Within r2SCAN meta-GGA, Pd2GeO6 (space group Pnnm) is found to have a computed least direct gap of 0.72 eV. Within HSE06 hybrid DFT, scandium orthovanadate (space group P2₁/c) is found to have a computed least direct gap of 2.35 eV and a computed band gap with spin-orbit coupling of 2.19 eV. When ScVO4 (I41/amd) is measured, the optical gap is 3.49 eV (77 K, lowest band of the luminescence excitation spectrum). Within HSE06 hybrid DFT, C₁₁H₇ClFN₃O (space group Cc) is found to have a computed least direct gap of 3.30 eV and a computed band gap with spin-orbit coupling of 3.30 eV. Within HSE06 hybrid DFT, Cs₂ScPu₃O₁₂ (space group R-3m) is found to have a computed least direct gap of 2.48 eV. Within r²SCAN+U, LaMn4O(BO3)3 (space group Cm) is found to have a computed least direct gap of 3.11 eV. Within HSE06 hybrid DFT, RbLiLa₂O₄ (space group Cmcm) is found to have a computed least direct gap of 4.80 eV and a computed band gap with spin-orbit coupling of 4.63 eV. Within HSE06 hybrid DFT, Rb3PmTb2Se6 (space group C2/m) (remark: 4f levels left out) is found to have a computed least direct gap of 3.15 eV. Within HSE06 hybrid DFT, SrNiS₂ (space group P4/nmm) is found to have a computed least direct gap of 0.27 eV.